{"formula": "Li6V2O7", "sg": "No. 2", "xc": "DFT-r2SCAN", "V/N [Å3/atom]": 8.9}
{"formula": "Mn5V4O12", "sg": "C2/c", "xc": "r2SCAN+U", "V/N [Å3/atom]": 11.3}
{"formula": "AgIn5Se8", "sg": "No. 111", "xc": "DFT-r2SCAN", "V/N [Å3/atom]": 29.1, "measured": "volume 27.86 Å³/atom (diffraction)"}
{"formula": "Ca3Ge2P4", "sg": "No. 14", "xc": "r2SCAN+rVV10", "V/N [Å3/atom]": 22.4, "measured": "volume 22.60 Å³/atom (diffraction)"}